Calculations on trigonal Bi2 Ni1 O6 (P312) with r²SCAN+U yield a formation enthalpy of -0.98 eV/atom.
Calculations on trigonal Ga1 Rh12 Sb11 Se12 (P3) with r²SCAN+rVV10 yield a formation enthalpy of -0.61 eV/atom.
Calculations on orthorhombic Ac2 Pd6 Si1 (Pmmn) with DFT (LDA) yield a formation enthalpy of -0.85 eV/atom.
Calculations on tetragonal Cs1 Cu1 Mo1 Te4 (I-4) with r²SCAN+rVV10 yield a formation enthalpy of -0.41 eV/atom.
With DFT-r2SCAN, we obtain for tetragonal Ag1 Ga1 Te2 (P-4m2) a formation enthalpy of -0.31 eV/atom. As measured, Ag1 Ga1 Te2 (I-42d) has a formation enthalpy of -140.2 kJ/mol.
With DFT-r2SCAN, we obtain for monoclinic Ca1 N4 Th4 (P2/m) a formation enthalpy of -1.43 eV/atom.
Calculations on alpha-CdP₂ with r²SCAN+rVV10 yield a formation enthalpy of -0.18 eV/atom.
Calculations on monoclinic La1 N3 O2 P2 (P2₁/c) with DFT-r2SCAN yield a formation enthalpy of -1.89 eV/atom.
Calculations on monoclinic Bi1 O6 Re2 (C2/c) with DFT-r2SCAN yield a formation enthalpy of -1.61 eV/atom.
Calculations on orthorhombic B6 C1 Ni20 Ti3 (Imm2) (spin-paired calculation) with DFT-r2SCAN yield a formation enthalpy of -0.30 eV/atom.
With B3LYP, we obtain for tetragonal Cu32 Mg1 O32 Sr15 (P-4m2) a formation enthalpy of -1.60 eV/atom.
Calculations on orthorhombic Cd2 Hg1 S2 Se1 (Cmc2₁) with r²SCAN+rVV10 yield a formation enthalpy of -0.58 eV/atom.
With DFT-r2SCAN, we obtain for Hf3Ru2Sn2 (I4/mmm) a formation enthalpy of -0.46 eV/atom.
Calculations on Mn3B (P42/n) with DFT-r2SCAN yield a formation enthalpy of -0.17 eV/atom.
With DFT-r2SCAN, we obtain for Pd2SbTe2 (P63/mmc) a formation enthalpy of -0.38 eV/atom.
With DFT-HSE06, we obtain for tetragonal Ba1 O6 Sr1 Ti2 (P4/mmm) a formation enthalpy of -3.25 eV/atom.
Calculations on La2YThN4 (P2/m) with DFT-r2SCAN yield a formation enthalpy of -1.71 eV/atom.
Calculations on CsAu3S2 (P-3m1) with r²SCAN+rVV10 yield a formation enthalpy of -0.52 eV/atom.
With DFT-r2SCAN, we obtain for tetragonal Ga1 Sb1 Se2 Zr2 (P-4m2) a formation enthalpy of -1.12 eV/atom.
Calculations on trigonal Bi1 I1 S1 (P-3m1) with r²SCAN+rVV10 yield a formation enthalpy of -0.46 eV/atom. In experiments on Bi1 I1 S1 (Pnma), the formation enthalpy is -120 kJ/mol (at 298 K, by electromotive force measurements).
Calculations on cubic K1 O3 W1 (Pm-3m) with r²SCAN+U yield a formation enthalpy of -2.22 eV/atom.
With B3LYP, we obtain for triclinic Cu12 O18 Si5 Sn1 (P1) a formation enthalpy of -1.59 eV/atom.
With DFT-r2SCAN, we obtain for orthorhombic Ca1 K1 O5 Re1 (Cmcm) a formation enthalpy of -2.33 eV/atom.
With DFT-r2SCAN, we obtain for orthorhombic Al1 Ga2 Ni3 (Cmmm) a formation enthalpy of -0.47 eV/atom.
Calculations on hexagonal Mg1 Pt1 (P6₃/mmc) with DFT-r2SCAN yield a formation enthalpy of -0.75 eV/atom. Measurements on Mg1 Pt1 (P213) find a formation enthalpy of -157 kJ/mol (give or take 0.022, at 298 K, by solution calorimetry).
With DFT-HSE06, we obtain for monoclinic B3 S1 Se2 (C2/m) a formation enthalpy of -0.31 eV/atom.
Calculations on monoclinic Ca3 O6 Si1 (C2/c) with r²SCAN+rVV10 yield a formation enthalpy of -3.00 eV/atom.
With r²SCAN+rVV10, we obtain for orthorhombic Ag1 Br1 C2 K4 N4 (Immm) a formation enthalpy of -0.58 eV/atom.
Calculations on orthorhombic O4 Si1 V2 (Imma) with DFT-r2SCAN yield a formation enthalpy of -2.60 eV/atom.
Calculations on Cr22ReO68(PO4) (Pm) with r²SCAN+rVV10 yield a formation enthalpy of -1.66 eV/atom.
Calculations on CsRuIr2O6 (Cmcm) with DFT-r2SCAN yield a formation enthalpy of -1.03 eV/atom.
Calculations on Fe6AlGe (P4/mmm) with DFT-r2SCAN yield a formation enthalpy of -0.13 eV/atom.